Calculated properties

rSCAN gives the (001) surface of Ga (Cmce) (13.4 Å film) a calculated bandgap of 0.00 eV. Measurements on bulk Ga (Cmce) find a band gap of 0 eV (a metal, no gap).
PBE+D3(BJ) predicts that 1T-PtTe<sub>2</sub> has a calculated bandgap of 0.00 eV. Experiment gives PtTe2 (layered 1T, P-3m1) a band gap of 0.5 eV (monolayer, scanning tunneling spectroscopy).
PBE0@PBE gives a (001)-oriented surface of Li<sub>4</sub>NH (I4<sub>1</sub>/a, tetragonal) (7.4 Å slab) a calculated bandgap of 2.54 eV.
hybrid DFT (HSE06) gives TiHf<sub>2</sub>Si<sub>3</sub>C<sub>6</sub> (P31m, trigonal) a calculated bandgap of 1.76 eV.
DFT (LDA) gives ordered Sc<sub>0.5</sub>Al<sub>0.5</sub>N (P4/mmm, tetragonal) a calculated bandgap of 0.58 eV.
PBE0@PBE predicts that a (010)-oriented surface of TaAlO<sub>4</sub> (Pbcn, orthorhombic) (16.9 Å slab) has a calculated bandgap of 5.95 eV.
HSE06@PBE predicts that Pb2HfZrO6 (R3m) has a calculated bandgap of 4.50 eV.
hybrid DFT (HSE06) predicts that the (001) surface of diamond cubic Si (Fd-3m) (13.6 Å film, hydrogen-capped) has a calculated bandgap of 1.67 eV. In the lab, bulk Si (Fd-3m) shows a band gap of 1.1 eV (bulk).
DFT (r2SCAN) predicts that a (010)-oriented surface of InAgS<sub>2</sub> (Pna2<sub>1</sub>, orthorhombic) (8.2 Å slab) has a calculated bandgap of 1.65 eV. As measured, bulk InAgS2 (Pna21) has a band gap of 2.01 eV (10 K, photoluminescence).
hybrid DFT (HSE06) gives a (100)-oriented surface of ordered Ta<sub>0.5</sub>Nb<sub>0.5</sub>N (Imm2, orthorhombic) (8.7 Å slab) (remark: doubtful: the step to a band edge, which was taken from another method's bands, may not hold here) a calculated bandgap of 0.00 eV.
DFT (LDA) gives a (100)-oriented film of IrW (roughly 11 Å in thickness, outermost Ir sites occupied by Ni) a calculated bandgap of 0.00 eV.
hybrid DFT (HSE06) predicts that GaAlYN<sub>3</sub> (Cc, monoclinic) has a calculated bandgap of 3.59 eV.
DFT (PBE) predicts that ZnMg<sub>2</sub>Cd<sub>3</sub>S<sub>4</sub>Se<sub>2</sub> (P3m1, trigonal) has a calculated bandgap of 1.48 eV.
GW (G0W0@PBE) predicts that cubic diamond (C) has a calculated bandgap of 5.44 eV. Experimentally, it has a band gap of 5.5 eV (diamond).
PW91 gives Sc<sub>2</sub>O<sub>3</sub> (C2/m, monoclinic) a calculated bandgap of 3.85 eV. Experimentally, Sc2O3 (Ia-3) has a band gap of 6.3 eV.
rev-vdW-DF2 gives PtIrSi<sub>2</sub> (Pmn2<sub>1</sub>, orthorhombic) a calculated bandgap of 0.00 eV.